Computed values

With WC, we obtain for B2 CoHf (Pm-3m) a magnetic moment of 0.43 μB/atom.
With revTPSS, we obtain for MoRuIrO6 (P3m1) (biaxial ε∥ = +0.5%, (0001) plane) a magnetic moment of 0.21 μB/atom.
Calculations on Mn2IrGe (P4/mmm) with DFT-r2SCAN yield a magnetic moment of 1.82 μB/atom.
With DFT-PBEsol, we obtain for K2MnCl4Br2 (I4/mmm) (biaxial ε∥ = +2.4%, (001) plane) a magnetic moment of 0.33 μB/atom.
With DFT-HSE06, we obtain for VGaF6 (R-3) ((0001) plane strained biaxially by +2.25%, remaining dimensions unchanged) a magnetic moment of 0.25 μB/atom.
With DFT (LDA), we obtain for Ca2ScRuO6 (Fm-3m) (remark: not the ground state) a magnetic moment of 0.11 μB/atom.
With DFT-r2SCAN, we obtain for MnV4W (F-43m) a magnetic moment of 0.29 μB/atom.
With r²SCAN+D3(BJ)+SOC, we obtain for 1T-VSe2 (P-3m1) a magnetic moment of 0.36 μB/atom.
Calculations on Fe5Ni (P4/mmm) (-3% strain applied along the [001] axis) with HISS (remark: not the ground state) yield a magnetic moment of 2.61 μB/atom.
With rev-vdW-DF2, we obtain for Cr5NiPt2N2 (I4/mmm) (remark: doubtful) a magnetic moment of 0.43 μB/atom.
Calculations on CrIr5 (Cmmm) with DFT (LDA) yield a magnetic moment of 0.13 μB/atom.
Calculations on TaIrCoNi (I-4m2) with DFT-r2SCAN yield a magnetic moment of 0.43 μB/atom.
With DFT (LDA), we obtain for PdNi2Al (P4/mmm) (-1.5% uniaxial strain along [001]) a magnetic moment of 0.11 μB/atom.
Calculations on Mn3Co4Ge (I4/mmm) with HISS yield a magnetic moment of 2.54 μB/atom.
With DFT-r2SCAN, we obtain for HfCrPt4 (Pmmm) (remark: not the ground state) a magnetic moment of 0.47 μB/atom.
Calculations on CsNdS2 (P63/mmc) (+3% biaxial strain in the (0001) plane) with DFT-PBEsol yield a magnetic moment of 0.75 μB/atom.
Calculations on InNiF6 (R-3) (+3% strain applied along the [0001] axis) with r²SCAN+rVV10 yield a magnetic moment of 0.38 μB/atom.
Calculations on CoCu7 (Fm-3m) with HSE12 (remark: not the ground state) yield a magnetic moment of 0.26 μB/atom.
With HISS, we obtain for TaVIr2O8 (Immm) (biaxial ε∥ = -1%, (001) plane) a magnetic moment of 0.00 μB/atom.
With LAK, we obtain for YScCu (I4mm) (on the lattice of YScAg) a magnetic moment of 0.00 μB/atom.
Calculations on YCoSi (P4/nmm) with DFT-PBEsol yield a magnetic moment of 0.04 μB/atom.
With DFT (LDA), we obtain for RuCuBi2O6 (R3) (pressurized to 2 GPa) (remark: not the ground state) a magnetic moment of 0.00 μB/atom.
With mTASK, we obtain for NaTlFe2Se4 (C2) a magnetic moment of 0.00 μB/atom.
With DFT-r2SCAN, we obtain for NiPt5Fe2 (I4/mmm) ((001) plane strained biaxially by -3.6%, remaining dimensions unchanged) a magnetic moment of 1.18 μB/atom.
With DFT (LDA), we obtain for MnGa4 (Im-3m) (biaxial ε∥ = -1%, (001) plane) a magnetic moment of 0.00 μB/atom.
With revTPSS, we obtain for MnPd3 (Pm-3m) (on the lattice of MnNi3) a magnetic moment of 0.97 μB/atom.
Calculations on ZrRu2N3 (P4/mmm) with WC yield a magnetic moment of 0.09 μB/atom.
Calculations on quaternary Heusler CrFeCoGe with PBEsol+SOC yield a magnetic moment of 0.75 μB/atom. In experiments on it, the saturation moment per atom is 0.7625 μB (polycrystal, 1.8 K, VSM).
With DFT-PBEsol, we obtain for Hf3MoCN3 (Pm-3m) a magnetic moment of 0.11 μB/atom.
With DFT (LDA), we obtain for ScZrRuCo (F-43m) (at the lattice parameters of ScZrRuIr) a magnetic moment of 0.00 μB/atom.
Calculations on InMnSn (P4/nmm) with rev-vdW-DF2 yield a magnetic moment of 1.07 μB/atom.
Calculations on D022-Mn3Ga (I4/mmm) with PBEsol+SOC yield a magnetic moment of 0.46 μB/atom. Experimentally, it has a saturation moment per atom of 0.25 μB (tetragonal D0_22, approximate value).